Simulation summary

crystal  space group  case  measured  theory  volume [Å³/atom]
orthorhombic ScAlTiO5  Pbam  -  -  r²SCAN  10.2
tetragonal tin (Sn)  P42/ncm  no spin  Sn (I41/amd): volume = 27.06 Å³/atom (298 K, diffraction)  r2SCAN+rVV10  35.7
triclinic Cu2Mo2S5  P-1  -  -  r2SCAN+rVV10  17.0
monoclinic Be2V(PO4)2  P21/c  -  -  r2SCAN+U  10.1
trigonal InIrO  P-3  no spin  -  r²SCAN  14.4
triclinic BaSc2Sn3  P-1  -  -  r²SCAN  29.5
tetragonal Nb3Ag5  P4/mmm  -  -  r²SCAN  17.5
FeSiO4  C2/c  -  -  r2SCAN+U  10.5
V3AlBi  Pm  -  -  r2SCAN+rVV10  17.7
SrCuZnF7  P21/c  -  -  r²SCAN  12.6
Ta2VO6  P42/mnm  -  volume = 11.05 Å³/atom (diffraction)  HSE  11.6
hexagonal BAsF6  P63/mmc  -  -  r2SCAN+rVV10  15.1